{"formula": "HfNb4MoN6", "sg": "R3, No. 146", "xc": "rSCAN", "remark": "doubtful: it includes the strain energy of another functional's geometry", "E_form [eV atom⁻¹]": -1.34}
{"formula": "ScZrPSe (11-20) surface", "sg": "R3m, No. 160", "case": "3.7 Å film", "xc": "HSE06", "remark": "doubtful: it includes the strain energy of another functional's geometry", "surface energy γ [J m⁻²]": 1.18}
{"formula": "Cs2CaI4", "sg": "I4/mmm, No. 139", "xc": "r²SCAN+D3(BJ)", "harmonic mean of the directional hole effective masses [mₑ]": 1.751}
{"formula": "In4Sn (0 0 1) surface", "sg": "P4/nbm, No. 125", "case": "13.1 Å film", "xc": "HSE06", "electron work function [eV]": 3.94}
{"formula": "A15 V3Sn", "sg": "Pm-3n", "case": "Rh substituting for Sn, 12.5% Rh", "xc": "GGA-PBEsol", "electronic density of states near the Fermi level (within about 0.4 eV) [states/eV per atom]": 1.260}
{"formula": "FrOsF6 (11-20) surface", "sg": "R-3, No. 148", "case": "4.0 Å film", "xc": "r²SCAN", "surface energy γ [J m⁻²]": 0.11}
{"formula": "BiSeI (0 1 0) surface", "sg": "Pnma, No. 62", "case": "6.3 Å film", "xc": "HSE06@PBE", "computed direct gap Eg,dir [eV]": 2.191, "experiment": "BiSeI (Pnma): smallest direct gap 1.39 eV (film, room-temperature photoluminescence peak)"}
{"formula": "Sc3Zn2Ga", "sg": "P4/mmm", "xc": "r²SCAN+SOC", "electronic density of states near the Fermi level (within about 0.2 eV) [states/eV per atom]": 0.701}
{"formula": "MgZnHf2N4", "sg": "C2, No. 5", "xc": "GGA-PBEsol", "remark": "doubtful: it relaxed to a cell whose proportions differ from the given one's by over 8%", "strong-absorption onset (α = 10 μm⁻¹) [eV]": 3.429, "power reflection coefficient at 589 nm [%]": 22.04, "index of refraction at 589 nm": 2.770, "extinction coefficient κ (λ = 589 nm)": 0.000, "index of refraction at 193 nm": 2.092, "extinction coefficient κ (λ = 193 nm)": 2.341}
{"formula": "IrAl3", "sg": "P6_3/mmc, No. 194", "case": "cadmium dopant on an iridium site, 12.5% Cd", "xc": "HISS", "electronic density of states near the Fermi level (within about 0.4 eV) [states/eV per atom]": 0.223}
{"formula": "Zr2Ru3NiSi3", "sg": "Amm2, No. 38", "xc": "GGA-PBEsol", "elastic-constant Debye temperature TD [K]": 411.1}
{"formula": "VFe2Pd6 (0 0 1) surface", "sg": "Fmmm, No. 69", "case": "11.5 Å film", "xc": "r²SCAN", "remark": "doubtful", "electronic density of states near the Fermi level (within about 0.2 eV) [states/eV per atom]": 0.768, "spin polarisation near the Fermi level [%]": -54.27, "largest on-site spin moment [Bohr magnetons]": 3.416}